DFT results

CaAuZn2Sn (space group I4mm, #107), keeping the CaAuZn2Ge lattice by MACE-MPA-0 (machine-learned potential) -> min. optical phonon freq. at Γ (imag. as negative) 42.09 1/cm
BaB2GeO6 (space group R-3), +0.75% uniaxial strain along [0001] by r²SCAN+D3(BJ) -> static relative permittivity 9.6
Ga6N4PAs (space group P3m1, #156) by PET-OMAD-S (machine-learned potential) -> volume per atom 14.2 Å³ per atom
Al3NAs2 (space group I-4m2, #119), at 16 gigapascals by r²SCAN (remark: without LO-TO splitting) -> highest-frequency Γ mode without LO–TO splitting 629 1/cm
BaHOBr (space group P63mc, #186) by r²SCAN -> min. optical phonon freq. at Γ (imag. as negative) 23.79 1/cm
Lu2CN2O2 (space group P-3m1, #164) by DFT-LDA (remark: doubtful: it includes the strain energy of another functional's geometry) -> formation enthalpy -2.41 eV atom⁻¹
ordered Mg0.75Cd0.25Se (space group Cmmm, #65) by vdW-DF3-opt2 -> volume per atom 21.2 Å³ per atom
ZnIn2Se4 (space group P-42m, #111) by GGA-PBEsol -> mh* (harmonic average over directions) 0.255 m_e, Hill-averaged shear modulus GH 20.24 GPa, VRH-averaged elastic modulus E 51.66 GPa, second-order elastic constant C11 54.60 GPa, second-order elastic constant C12 30.26 GPa
MgSb2O6 (space group P-31m, #162) by SevenNet-0 (machine-learned potential) -> min. optical phonon freq. at Γ (imag. as negative) 107.5 1/cm
Ti3GeN2 (space group P63/mmc) by r²SCAN -> lattice parameter a 2.999 Å, lattice parameter c 17.88 Å, crystal density 5.827 g/cm³, average distance from each atom to its closest neighbor 2.197 Å
CaMg7O8 (space group P3m1, #156) by r²SCAN -> mh* (harmonic average over directions) 1.339 m_e, Hill-averaged shear modulus GH 38.91 GPa, VRH-averaged elastic modulus E 104.4 GPa, second-order elastic constant C11 183.2 GPa, second-order elastic constant C12 103.0 GPa
SiO2 (space group Pnma) by GGA-PBEsol -> volume per atom 11.8 Å³ per atom; vs observed: SiO2 (P3221): volume = 12.58 Å³/atom (298 K, diffraction)